| Formula | Symmetry | Functional | Remark | B/G | Speed of longitudinal sound waves [km/s] | Transverse elastic wave velocity v$_t$ [km/s] | Mean sound speed [km/s] | Debye temperature [K] | Minimal lattice thermal conductivity (k$_{min}$) [W/mK] | expt. |
|---|---|---|---|---|---|---|---|---|---|---|
| kyanite (Al$_2$SiO$_5$) | - | DFT (r2SCAN) | - | 1.43 | 10.1 | 6.05 | 6.69 | 952 | 2.8 | longitudinal speed of sound = 9.211 km/s (polycrystal, 97.6% dense, ultrasonic pulse transmission), transverse speed of sound = 5.371 km/s (polycrystal, 97.6% dense, ultrasonic pulse transmission); Al2SiO5 (Pnnm): mean speed of sound = 6.204 km/s (measured elastic constants); Al2SiO5 (sillimanite, Pnma): Debye temperature = 772 K (from elastic constants) |
| Ba$_3$BO$_3$P | P6$_3$/mmc | DFT (r2SCAN) | - | 1.65 | 4.38 | 2.54 | 2.82 | 297 | 0.66 | - |
| Cl3NdO12 | P6_3/m, No. 176 | DFT (r2SCAN) | - | 1.90 | 3.95 | 2.19 | 2.44 | 303 | 0.81 | - |
| Al$_2$PtPdBa | P4/nmm | DFT (r2SCAN) | metallic, and in good metals electrons carry most of the heat | 4.61 | 3.73 | 1.53 | 1.73 | 186 | 0.49 | - |
| Cu$_2$LaCa$_2$Ge$_2$ | R$\bar{3}$m | r²SCAN+rVV10 | metallic, and in good metals electrons carry most of the heat | 1.78 | 3.85 | 2.18 | 2.43 | 246 | 0.53 | - |
| AlSc$_2$YN | P4/mmm | DFT (r2SCAN) | metallic, and in good metals electrons carry most of the heat | 1.28 | 7.45 | 4.61 | 5.08 | 570 | 1.3 | - |
| W$_2$CuSmO$_8$ | P$\bar{1}$ | DFT (r2SCAN) | - | 2.30 | 4.65 | 2.44 | 2.73 | 346 | 0.96 | - |
| K2BaMo2O8 | R-3m | DFT (r2SCAN) | - | 2.42 | 3.94 | 2.03 | 2.28 | 263 | 0.67 | - |
| Ga$_5$PtPdCa | Imm2 | DFT (r2SCAN) | metallic, and in good metals electrons carry most of the heat | 2.53 | 4.16 | 2.12 | 2.37 | 269 | 0.68 | - |
| GaSO4F | P-1 | DFT (r2SCAN) | - | 1.72 | 5.62 | 3.21 | 3.57 | 472 | 1.3 | - |
| La5Mg24 | I-43m | DFT (r2SCAN) | metallic, and in good metals electrons carry most of the heat | 2.26 | 4.46 | 2.35 | 2.63 | 264 | 0.58 | - |
| Sn$_2$AuZr | P4/nmm | DFT (r2SCAN) | metallic, and in good metals electrons carry most of the heat | 2.36 | 3.98 | 2.07 | 2.32 | 248 | 0.58 | - |
| Ag4TeO5 | I4/m | DFT (r2SCAN) | - | 2.77 | 4.22 | 2.08 | 2.34 | 290 | 0.81 | - |
| Ag$_2$La$_3$Si$_4$ | C2/m | DFT (r2SCAN) | metallic, and in good metals electrons carry most of the heat | 1.67 | 5.05 | 2.92 | 3.24 | 339 | 0.75 | - |
| InKSe$_2$ | C2/c | r²SCAN+rVV10 | - | 2.78 | 2.89 | 1.43 | 1.60 | 151 | 0.32 | - |
| ZnAu$_4$Sc$_5$ | P4/mmm | DFT (r2SCAN) | metallic, and in good metals electrons carry most of the heat | 2.44 | 4.22 | 2.17 | 2.43 | 271 | 0.67 | - |
| SnCdCa | P$\bar{6}$2m | DFT (r2SCAN) | metallic, and in good metals electrons carry most of the heat | 1.52 | 3.99 | 2.36 | 2.61 | 261 | 0.55 | - |
| CuPt$_3$Y$_2$Si$_4$ | P$\bar{4}$m2 | DFT (r2SCAN) | metallic, and in good metals electrons carry most of the heat | 2.71 | 5.04 | 2.50 | 2.81 | 326 | 0.85 | - |
| C$_{14}$H$_{17}$ClN$_2$ | P$\bar{1}$ | r²SCAN+rVV10 | - | 2.25 | 3.99 | 2.11 | 2.36 | 338 | 1.1 | - |
| Y2MoMnSi2C | Cm | DFT (r2SCAN) | metallic, and in good metals electrons carry most of the heat | 1.63 | 6.19 | 3.59 | 3.99 | 462 | 1.1 | - |
| CoMoBaP$_2$ | I$\bar{4}$m2 | DFT (r2SCAN) | metallic, and in good metals electrons carry most of the heat | 2.14 | 4.86 | 2.61 | 2.91 | 320 | 0.76 | - |
| AuK$_3$O | Pm$\bar{3}$m | r²SCAN+rVV10 | - | 1.72 | 3.25 | 1.86 | 2.07 | 203 | 0.42 | - |
| IrScB$_4$ | Pbam | DFT (r2SCAN) | metallic, and in good metals electrons carry most of the heat | 1.74 | 7.35 | 4.19 | 4.66 | 653 | 1.9 | - |
| Ce2Te4O11Cl2 | P-1 | DFT (r2SCAN) | - | 1.53 | 3.16 | 1.87 | 2.07 | 231 | 0.54 | - |